Simulation summary

- Sn2Si2CGe3 (Pmm2): HSE06 hybrid DFT volume 21 Å³/atom
- Al5Sb3As2 (Cm): r2SCAN meta-GGA volume 27 Å³/atom
- Nb4RuMo3 (P4/mmm): r2SCAN meta-GGA volume 16 Å³/atom
- GaAlPSb (Pmm2), +2% biaxial strain in the (010) plane: MS0 volume 25 Å³/atom
- Ti3Mg2 (R-3m): EAM (force field) volume 19 Å³/atom
- wolframite-type MgMoO4: TM volume 11 Å³/atom; vs measured: MgMoO4 (C2/m): volume = 13.23 Å³/atom (293 K, diffraction)
- NO2 (P-1), at 2 GPa: HSE06+D3 volume 12 Å³/atom; vs measured: NO2 (P21/c) at ambient pressure: volume = 13.54 Å³/atom (228 K, diffraction)
- K2PbGeBr6 (R3), at 3 GPa: r2SCAN meta-GGA volume 31 Å³/atom
- Ga3AsN2 (P3m1): optPBE-vdW volume 15 Å³/atom
- TaTiRu3Co3 (P4mm): HSE06 hybrid DFT volume 13 Å³/atom
- PbO2 (Pnnm), at 4.5 GPa: MACE-MPA-0 (machine-learned potential) volume 14 Å³/atom; vs measured: PbO2 (P42/mnm) at ambient pressure: volume = 13.88 Å³/atom (diffraction)
- Rh3Ag2Sb (P-3m1), -2.4% biaxial strain in the (0001) plane: r2SCAN+SOC volume 15 Å³/atom
- BaHfTe3 (R-3c): HSE06 hybrid DFT volume 35 Å³/atom
- YBi3Se4F4 (P3m1): rVV10 volume 23 Å³/atom
- Ca2AgCuS4 (C2/m): r2SCAN0+SOC volume 21 Å³/atom
- MgCdZn2S4 (P-42m), -1% biaxial strain in the (001) plane: DFT (PBEsol) volume 21 Å³/atom